Simulation summary

compound & symmetry & system & method & remark & result & experimental value \\
\hline
rock-salt TiN & Fm-3m & (001) surface, 4.2 Å film & DFT-PBEsol & - & average DOS within approximately ±0.2 eV of the Fermi level 0.538 states/eV per atom & - \\
Ga₄TeSeS₂ & P3m1, trigonal & - & PBE+D3(BJ) & - & volume per atom 24.3 Å³/atom & - \\
InAlPSb (112̄0) & R3m, rhombohedral & 10.7 Å slab & HSE06@PBE & - & VBM depth below vacuum 5.33 eV & - \\
C54 titanium digermanide (010) & - & 10.8 Å slab & WC & - & average DOS within approximately ±0.2 eV of the Fermi level 0.530 states/eV per atom & - \\
MgZnO2 & P4/mmm & Cu substituting for Zn, under -1.5% of biaxial strain in the (001) plane, 1 in 8 & PET-OMat-S+D3(BJ) (machine-learned potential) & - & substitution energy 2.00 eV & - \\
TiMoSi₂ (100) & Pmn2₁, orthorhombic & 7.9 Å slab & DFT-PBE & - & average DOS within approximately ±0.2 eV of the Fermi level 0.710 states/eV per atom & - \\
PbSbAsO6 & P312 & (11-20) surface, 10.4 Å film & DFT-PBE & - & calculated Eg 2.45 eV & - \\
AlSb & F-43m & (110) surface, 13.2 Å film & DFT-PBE & - & electron affinity χ 4.12 eV & electron affinity = 3.65 eV (single crystal, (110) face, photoelectric threshold minus gap) \\
Sb2SSeI2 & Pmn21 & neutral S interstitial, 24-atom cell & HSE06@PBE & - & calculated largest energy gap near the Fermi level 1.617 eV; calculated HOMO-LUMO gap 1.617 eV & - \\
PtPdS₄ & - & atomically thin sheet & rev-vdW-DF2 & - & VBM depth below vacuum 6.38 eV & - \\
Al2CTe & R3m & Cd substituting for Al (4-fold site), 1 in 32 & DFT-PBEsol & - & lattice constant a 3.597 angstrom; c lattice constant 20.26 angstrom; d_avg (doped site to nearest atom) 2.155 angstrom; ΔV/V (per-atom volumes) 0.229 % & - \\
nickel monosilicide (NiSi) & - & (001)-oriented slab, approximately 8 Å thick, with Al on the outermost Si sites & DFT-PBEsol & - & vacuum work function 4.08 eV & - \\
NiAg (101̄0) & R3̄m, rhombohedral & 5.4 Å slab & DFT-PBEsol & - & surface energy γ 1.51 J/m² & - \\
spinel cadmium gallium oxide & - & - & PBE0@PBE & - & calculated largest energy gap near the Fermi level 3.763 eV; calculated HOMO-LUMO gap 3.763 eV & band gap = 3.5 eV (powder, diffuse reflectance) \\
PtAgCuZn (110) & Pmm2, orthorhombic & 4.5 Å slab & r2SCAN+D3(BJ)-ATM+SOC & doubtful: it includes the strain energy of another functional's geometry & surface energy γ 1.39 J/m² & - \\
triniobium octabromide (Nb₃Br₈) & R3̄m, rhombohedral & atomically thin sheet, 2-layer slab & PW91 & - & calculated Eg 0.23 eV & bulk Nb3Br8 (layer-dimerized low-temperature phase, R-3m): optical gap = 0.37 eV (single crystal, FTIR transmission spectroscopy) \\